- monoclinic Cu$_4$GeS$_6$Sn (Cm, no. 8), under biaxial strain of +2% in the (100) plane: r2SCAN energy relative to the unstrained cell 7.118 meV/atom, mean in-plane stress, positive in tension 2.897 GPa
- HfNiC (P-62m): r2SCAN+rVV10 (remark: doubtful: the average over energy may be far from the value at the Fermi level itself, and can even change the other way) density of states within about 0.2 eV of the Fermi level 0.252 states/eV per atom
- periclase (magnesium oxide), uniaxial strain ∥ [111]: +0.5%: PBEsol (remark: without LO-TO splitting) top optical phonon 383 cm⁻¹ [expt.: unstrained MgO (rocksalt, Fm-3m): highest zone-centre phonon = 396.5 cm⁻¹ (single crystal, 295 K, infrared reflectance)]
- tetragonal strontium gold copper germanide (SrAuCuGe$_2$) (I$\bar{4}$m2, no. 119), under biaxial strain of +1.5% in the (001) plane: LDA volume 19.3 Å³ per atom
- rhombohedral magnesium indium oxide (Mg$_2$In$_2$O$_5$) (R3m, no. 160), uniaxial strain ∥ [0001]: +1.5%: DD-r2SCANH theoretical smallest direct gap 4.360 eV
- orthorhombic cadmium lead selenide (CdPbSe$_2$) (Pmc2$_1$, no. 26): HSE12s volume 33.4 Å³ per atom
- triclinic AlCu$_2$InS$_3$Se (P1, no. 1): r2SCAN+rVV10+SOC energy of formation -0.80 eV per atom
- orthorhombic indium aluminum phosphide (InAlP$_2$) (Pmm2, no. 25): LDA theoretical band gap 1.33 eV [expt.: Al0.5In0.5P (alloy, F-43m): smallest direct gap = 2.61 eV (film, 6e+17 carriers per cm³, p-type cladding layer in laser structure, photoreflectance)]
- tetragonal calcium palladium gallium silicide (CaPdGa$_2$Si) (I4mm, no. 107): LDA theoretical band gap 0.00 eV
- Ta2Si (P-3m1), -3% biaxial strain in the (10-10) plane, other dimensions held: HISS lowest optical phonon at the zone centre (negative if imaginary) 133.4 cm⁻¹
- rhombohedral MgTe (magnesium telluride) (R3m, no. 160): PBEsol+D3(BJ) energy relative to the zinc blende structure 1.28 meV/atom
- tetragonal GdOBr (gadolinium oxybromide) (P4/nmm, no. 129): PBEsol energy of formation -2.17 eV per atom
- NiGa2O4 (P-3m1): rVV10 (remark: doubtful) largest spin moment on one atom 1.541 μB
- cubic calcium magnesium telluride (CaMg$_3$Te$_4$) (Pm$\bar{3}$m, no. 221): LDA (remark: doubtful: it includes the strain energy of another functional's geometry) energy of mixing from CaTe and MgTe in the Fm-3m structure 30.96 meV/atom
- tetragonal SSe$_2$Zn$_3$ (I$\bar{4}$m2, no. 119), (001) biaxial strain, ε$_∥$ = +2.4%, ε$_⊥$ = 0: r2SCAN energy relative to the unstrained cell 10.76 meV/atom, mean in-plane stress, positive in tension 3.284 GPa
- cubic palladium thallium bromide (PdTl$_2$Br$_6$) (Fm$\bar{3}$m, no. 225): LDA (remark: doubtful: the gap is so narrow that the bands may be inverted) hole mass (harmonic mean over directions) 1.133 m_e